As measured, unstrained MgTe (F-43m) has a band gap of 3.6 eV. HSE06 predicts that NiAs-type MgTe ((11-20) biaxial strain, ε = -3%) has a calculated E_gap of 1.34 eV.

AM05 gives Cd3Hg3S2Se4 (P3m1) a volume per atom of 27.8 Å³/atom.

r2SCAN gives NaCuSe (Cmcm) (P = 4 GPa) a lowest Γ-point phonon frequency excluding acoustic modes (imaginary reported as negative) of 55.57 cm-1, a relative permittivity εr (electronic contribution, averaged over directions) of 6.312 and an orientationally averaged refractive index in the long-wavelength limit of 2.512.

rVV10 predicts that VSe2 (R3m) has a volume per atom of 20.9 Å³/atom.

PBEsol gives ScZrRuZn (F-43m) an enthalpy of formation of -0.43 eV/atom.

optB88-vdW gives scheelite LuNbO4 (I4_1/a) (remark: doubtful: it includes the strain energy of another functional's geometry) an enthalpy of formation of -3.47 eV/atom.

HISS predicts that BaCu2P2 (P4/nmm) (remark: without LO-TO splitting) has a highest-frequency Γ mode without LO–TO splitting of 267 cm-1.

MS-PBEl predicts that SrPt2B2C (I4/mmm) has a DOS within ~0.2 eV of EF of 0.144 states/eV per atom.

PBEsol predicts that K2RbPS4 (I-42m) (remark: without LO-TO splitting) has a highest-frequency Γ mode without LO–TO splitting of 527 cm-1.

PBEsol gives NbMoCo6 (P4/mmm) a C13 of 200.7 GPa, a C33 of 351.5 GPa, a C44 of 158.8 GPa, a largest single-site spin moment (m_max) of 0.945 μ_B, a Voigt-Reuss-Hill Poisson ratio ν_VRH of 0.294 and a speed of sound (longitudinal, polycrystalline) of 6.509 km s⁻¹.

SevenNet-l3i5 (machine-learned potential) gives ZrGeO4 (Cmmm) (ε_[100] = -2.25%, uniaxial) a strain-induced change in total energy of 5.589 meV per atom and a σ (uniaxial, tension positive) of -6.865 GPa.

r2SCAN gives Cr6PdPtN2 (Fm-3m) a crystal density of 9.657 g cm⁻³, an average nearest-neighbour interatomic distance of 2.061 Å, a cell length a of 7.613 Å, a Pt–neighbour distance averaged over the 12 closest atoms of 2.692 Å and a Pd–neighbour distance averaged over the 12 closest atoms of 2.692 Å.